DSH run on InScMo2O8 (No. 164) finished: calculated lowest direct bandgap = 4.928 eV
DD-r2SCANH run on wurtzite aluminium antimonide, -0.75% (0001) biaxial strain finished: calculated lowest direct bandgap = 1.859 eV [experiment: unstrained AlSb (zincblende, F-43m): smallest direct gap = 2.4 eV]
PBEsol+D3(BJ) run on KInCl2 (No. 166) (remark: doubtful: it relaxed to a cell whose proportions differ from the given one's by over 8%) finished: calculated lowest direct bandgap = 0.852 eV
BLYP run on weberite-type La3TaO7 (Cmcm), -3% uniaxial strain along [010] finished: calculated lowest direct bandgap = 3.570 eV [experiment: unstrained La3TaO7 (orthorhombic weberite, Cmcm): band gap = 4.6 eV]
HSE06 run on KBiSe2 (R3m), at 1.5 GPa finished: calculated lowest direct bandgap = 2.082 eV [experiment: KBiSe2 (alloy, Fm-3m) at ambient pressure: band gap = 0.84 eV (diffuse reflectance)]
HSE06 run on NaLiAu2Pb2Te4 (No. 3) finished: calculated lowest direct bandgap = 2.069 eV
DD-r2SCANH run on Sc2ZnSnO6 (No. 146) finished: calculated lowest direct bandgap = 5.873 eV
r²SCAN run on RbScS2 (No. 194) finished: calculated lowest direct bandgap = 2.908 eV
rMGGAC run on SrCaTe2 (No. 166) finished: calculated lowest direct bandgap = 3.377 eV
HSE06 run on Y2O2Te (I4/mmm) finished: calculated lowest direct bandgap = 3.067 eV
B1WC run on K2PdO3 (No. 12) finished: calculated lowest direct bandgap = 2.119 eV
evGW0@r2SCAN run on ScIn2AlN4 (No. 160), -1% (0001) biaxial strain finished: calculated lowest direct bandgap = 2.784 eV
HSE06 run on thallium(I) orthovanadate (Tl3VO4) (No. 44), under uniaxial strain of -1.5% in the [100] direction finished: calculated lowest direct bandgap = 3.598 eV
DD-PBE0+SOC run on BaCaIn2Al2Te8 (P422), -2% biaxial strain in the (001) plane finished: calculated lowest direct bandgap = 1.380 eV
PBEsol run on Ba3La4O9 (No. 146) finished: calculated lowest direct bandgap = 2.895 eV
r²SCAN run on LiBaP (No. 194) finished: calculated lowest direct bandgap = 1.388 eV